Simulation summary

Calculations on orthorhombic ordered Al2Sn0.5Si0.5O5 in Amm2, no. 38 with SevenNet-0 (machine-learned potential) yield a shear modulus (Hill average) of 87.24 GPa, a Young's modulus (Hill average) of 226.2 GPa, a highest zone-centre vibration of the computed cell of 887.8 cm⁻¹, an energy of mixing from Al2SiO5 and Al2SnO5 in the Cmcm structure of 13.74 meV/atom, a Poisson's ratio (Hill average) of 0.296 and a longitudinal speed of sound in a polycrystal of 8.529 km/s.

With PET-MAD-S 1.6 (machine-learned potential), we obtain for orthorhombic ordered Ti2TaMo0.5W0.5Si4 in Amm2, no. 38 a shear modulus (Hill average) of 72.32 GPa, a Young's modulus (Hill average) of 188.5 GPa, a highest zone-centre vibration of the computed cell of 421.8 cm⁻¹, an energy of mixing from Ti2TaMoSi4 and Ti2TaWSi4 in the Pmm2 structure of 1.739 meV/atom, a Poisson's ratio (Hill average) of 0.303 and a longitudinal speed of sound in a polycrystal of 5.867 km/s.

Calculations on tetragonal WGeSi in I4mm, no. 107 with PET-OMAD-S (machine-learned potential) yield a shear modulus (Hill average) of 153.0 GPa, a Young's modulus (Hill average) of 365.6 GPa, an elastic constant C11 of 363.6 GPa, an elastic constant C12 of 118.8 GPa, an elastic constant C13 of 96.57 GPa and an elastic constant C33 of 451.6 GPa.

Experiment gives CuI (F-43m) a C11 of 45.1 GPa (sphalerite), a C12 of 30.7 GPa (sphalerite) and a C44 of 18.2 GPa (sphalerite). Calculations on marshite (copper monoiodide) with MACE-MPA-0 (machine-learned potential) yield a shear modulus (Hill average) of 13.78 GPa, a Young's modulus (Hill average) of 36.90 GPa, an elastic constant C11 of 49.30 GPa, an elastic constant C12 of 32.70 GPa and an elastic constant C44 of 19.34 GPa.

With SevenNet-l3i5+D3(BJ) (machine-learned potential), we obtain for rhombohedral BiSbSe3 in R3m, no. 160 a shear modulus (Hill average) of 17.72 GPa, a Young's modulus (Hill average) of 46.11 GPa, an elastic constant C11 of 73.64 GPa, an elastic constant C12 of 30.25 GPa, an elastic constant C13 of 28.48 GPa and an elastic constant C33 of 41.72 GPa.

Calculations on trigonal TiSiC2 in P3m1, no. 156 with PBE yield a shear modulus (Hill average) of 77.25 GPa, a Young's modulus (Hill average) of 202.8 GPa, an elastic constant C11 of 329.0 GPa, an elastic constant C12 of 109.6 GPa and an elastic constant C13 of 104.6 GPa.

Calculations on trigonal Si3GeSn2 in P3m1, no. 156 with SevenNet-l3i5 (machine-learned potential) yield a shear modulus (Hill average) of 27.41 GPa, a Young's modulus (Hill average) of 71.56 GPa, an elastic constant C11 of 103.8 GPa, an elastic constant C12 of 48.04 GPa, an elastic constant C13 of 38.61 GPa and an elastic constant C33 of 94.97 GPa.

With MACE-MPA-0 (machine-learned potential), we obtain for TaW2CN2 in Amm2 a shear modulus (Hill average) of 162.9 GPa, a Young's modulus (Hill average) of 429.4 GPa, a Poisson's ratio (Hill average) of 0.318, a longitudinal speed of sound in a polycrystal of 6.216 km/s, a transverse speed of sound in a polycrystal of 3.209 km/s and an elastic Debye temperature of 491.6 K.

With PET-MAD-S 1.6 (machine-learned potential), we obtain for monoclinic ordered Sn0.375Si0.5Ge0.125 in Cm, no. 8 a shear modulus (Hill average) of 32.14 GPa, a Young's modulus (Hill average) of 81.74 GPa, a highest zone-centre vibration of the computed cell of 417.4 cm⁻¹, an energy of mixing from Sn3Ge5 and Sn3Si5 in the Cm structure of 4.757 meV/atom, a Poisson's ratio (Hill average) of 0.272 and a Vickers hardness (empirical estimate) of 4.853 GPa.

With PBEsol, we obtain for tetragonal SnPbF4 in P4/mmm, no. 123 a shear modulus (Hill average) of 22.98 GPa, a Young's modulus (Hill average) of 62.80 GPa, a highest zone-centre vibration of the computed cell of 326.9 cm⁻¹, a Poisson's ratio (Hill average) of 0.366, a longitudinal speed of sound in a polycrystal of 4.037 km/s and a transverse speed of sound in a polycrystal of 1.854 km/s.

With PBE, we obtain for trigonal ordered AlAs0.5Sb0.5 in P3m1, no. 156 a shear modulus (Hill average) of 32.32 GPa, a Young's modulus (Hill average) of 81.34 GPa, an elastic constant C11 of 102.5 GPa, an elastic constant C12 of 36.31 GPa, an elastic constant C13 of 26.52 GPa and an elastic constant C33 of 121.0 GPa.

When SrTiO3 (Pm-3m) is measured, the shear modulus is 116.8 GPa, the Young's modulus is 285 GPa, the C11 is 315.6 GPa (single crystal, 300 K), the C12 is 104 GPa (cubic perovskite, resonant ultrasound spectroscopy), the C44 is 127 GPa (cubic) and the Poisson's ratio is 0.23. Calculations on cubic strontium titanium trioxide with LDA yield a shear modulus (Hill average) of 128.1 GPa, a Young's modulus (Hill average) of 317.5 GPa, an elastic constant C11 of 386.6 GPa, an elastic constant C12 of 111.3 GPa, an elastic constant C44 of 122.1 GPa and a Poisson's ratio (Hill average) of 0.239.

With PET-OMAD-S (machine-learned potential), we obtain for rhombohedral ordered Cd0.2Zn0.8Te in R3m, no. 160 a shear modulus (Hill average) of 20.61 GPa, a Young's modulus (Hill average) of 53.85 GPa, an elastic constant C11 of 77.16 GPa, an elastic constant C12 of 31.58 GPa, an elastic constant C13 of 28.23 GPa and an elastic constant C33 of 86.77 GPa.

With MACE-MPA-0 (machine-learned potential), we obtain for monoclinic CuGaW2O8 in P2, no. 3 a shear modulus (Hill average) of 47.38 GPa, a Young's modulus (Hill average) of 128.1 GPa and a Poisson's ratio (Hill average) of 0.351.

With SevenNet-l3i5 (machine-learned potential), we obtain for hexagonal ordered W0.5Mo0.5Co3 in P-6m2, no. 187 a shear modulus (Hill average) of 85.49 GPa, a Young's modulus (Hill average) of 230.7 GPa, an elastic constant C11 of 377.0 GPa, an elastic constant C12 of 207.1 GPa, an elastic constant C13 of 168.4 GPa and an elastic constant C33 of 453.9 GPa.

Measurements on AlAs (F-43m) find a shear modulus of 42.4 GPa, a Young's modulus of 116 GPa, a C11 of 119.9 GPa (zincblende), a C12 of 57.5 GPa (zincblende), a C44 of 59 GPa and a Poisson's ratio of 0.27. With PW91, we obtain for zinc-blende AlAs in F-43m a shear modulus (Hill average) of 40.19 GPa, a Young's modulus (Hill average) of 100.8 GPa, an elastic constant C11 of 105.0 GPa, an elastic constant C12 of 49.66 GPa, an elastic constant C44 of 51.61 GPa and a Poisson's ratio (Hill average) of 0.254.

Calculations on hexagonal ordered In0.5Ga0.5S0.5Se0.5 in P63mc, no. 186 with MACE-MPA-0+D3(BJ) (machine-learned potential) yield a shear modulus (Hill average) of 22.96 GPa, a Young's modulus (Hill average) of 57.17 GPa, an elastic constant C11 of 86.77 GPa, an elastic constant C12 of 28.62 GPa, an elastic constant C13 of 13.96 GPa and an elastic constant C33 of 59.64 GPa.

Calculations on FeCo3 in C2/c with MEAM (force field) yield a shear modulus (Hill average) of 73.42 GPa and a Young's modulus (Hill average) of 196.2 GPa.

With EAM (force field), we obtain for tetragonal Co3Ag in I4/mmm, no. 139 a shear modulus (Hill average) of 46.63 GPa, a Young's modulus (Hill average) of 127.5 GPa, an elastic constant C11 of 188.4 GPa, an elastic constant C12 of 150.2 GPa, an elastic constant C13 of 141.2 GPa and an elastic constant C33 of 196.7 GPa.

Calculations on CdGeCl6 in R3 with PBE+D3(BJ) yield a shear modulus (Hill average) of 7.29 GPa, a Young's modulus (Hill average) of 18.86 GPa, an elastic constant C11 of 38.90 GPa, an elastic constant C12 of 20.15 GPa and an elastic constant C13 of 4.03 GPa.

With PET-MAD-S 1.6 (machine-learned potential), we obtain for rhombohedral ordered SnGe0.5Si1.5N4 in R3m, no. 160 a shear modulus (Hill average) of 157.2 GPa, a Young's modulus (Hill average) of 386.3 GPa, an elastic constant C11 of 469.6 GPa, an elastic constant C12 of 132.1 GPa, an elastic constant C13 of 96.28 GPa and an elastic constant C33 of 547.6 GPa.

Calculations on trigonal Cd6Se5S in P31m, no. 157 with PBEsol yield a shear modulus (Hill average) of 15.32 GPa, a Young's modulus (Hill average) of 41.93 GPa, an energy of mixing from CdSe and CdS in the P63mc structure of 1.688 meV/atom, a Poisson's ratio (Hill average) of 0.369, a longitudinal speed of sound in a polycrystal of 3.649 km/s and a transverse speed of sound in a polycrystal of 1.663 km/s.

With PET-OMAD-S (machine-learned potential), we obtain for monoclinic ordered In0.8Al0.2P0.4As0.6 in C2, no. 5 a shear modulus (Hill average) of 28.58 GPa, a Young's modulus (Hill average) of 74.08 GPa, a Poisson's ratio (Hill average) of 0.296, a Vickers hardness (empirical estimate) of 4.315 GPa, a longitudinal speed of sound in a polycrystal of 4.460 km/s and a transverse speed of sound in a polycrystal of 2.400 km/s.

With PBEsol, we obtain for tetragonal ordered In0.8Al0.2As in I-4m2, no. 119 a shear modulus (Hill average) of 28.17 GPa, a Young's modulus (Hill average) of 72.77 GPa, an elastic constant C11 of 102.0 GPa, an elastic constant C12 of 27.73 GPa, an elastic constant C13 of 45.75 GPa and an elastic constant C33 of 81.50 GPa.

Calculations on trigonal Cs2LiGaH6 in P-3m1, no. 164 with PET-MAD-S 1.6 (machine-learned potential) yield a shear modulus (Hill average) of 11.82 GPa, a Young's modulus (Hill average) of 29.10 GPa, an elastic constant C11 of 34.59 GPa, an elastic constant C12 of 14.34 GPa, an elastic constant C13 of 0.23 GPa and an elastic constant C33 of 64.70 GPa.

Calculations on cubic Nb4CN3 in Pm-3m, no. 221 with MACE-MPA-0 (machine-learned potential) yield a shear modulus (Hill average) of 82.12 GPa, a Young's modulus (Hill average) of 226.9 GPa and a highest zone-centre vibration of the computed cell of 448.4 cm⁻¹.

With PET-OMAD-S+D3(BJ) (machine-learned potential), we obtain for orthorhombic CuAlAsI in I212121, no. 24 a shear modulus (Hill average) of 21.29 GPa and a Young's modulus (Hill average) of 56.69 GPa.

With MACE-MPA-0 (machine-learned potential), we obtain for hexagonal Ti2TaAlC2 in P63mc, no. 186 a shear modulus (Hill average) of 125.1 GPa, a Young's modulus (Hill average) of 305.6 GPa, an elastic constant C11 of 367.2 GPa, an elastic constant C12 of 99.96 GPa, an elastic constant C13 of 101.0 GPa and an elastic constant C33 of 309.3 GPa.

With MEAM (force field), we obtain for monoclinic PtNi6 in C2/m, no. 12 a shear modulus (Hill average) of 79.54 GPa and a Young's modulus (Hill average) of 210.4 GPa.

With EAM (force field), we obtain for hexagonal Cu6PtNi in P-6m2, no. 187 a shear modulus (Hill average) of 56.95 GPa, a Young's modulus (Hill average) of 150.8 GPa, an elastic constant C11 of 241.4 GPa, an elastic constant C12 of 124.3 GPa, an elastic constant C13 of 76.04 GPa and an elastic constant C33 of 254.7 GPa.

Calculations on tetragonal TiNbC2 in P4/mmm, no. 123 with r²SCAN yield a shear modulus (Hill average) of 218.3 GPa, a Young's modulus (Hill average) of 523.4 GPa, a Poisson's ratio (Hill average) of 0.199, a longitudinal speed of sound in a polycrystal of 9.545 km/s, a transverse speed of sound in a polycrystal of 5.853 km/s and an elastic Debye temperature of 872.0 K.

Calculations on trigonal HfWC in P3m1, no. 156 with SevenNet-0 (machine-learned potential) yield a shear modulus (Hill average) of 75.65 GPa, a Young's modulus (Hill average) of 206.1 GPa, an elastic constant C11 of 345.3 GPa, an elastic constant C12 of 174.8 GPa, an elastic constant C13 of 199.1 GPa and an elastic constant C33 of 422.5 GPa.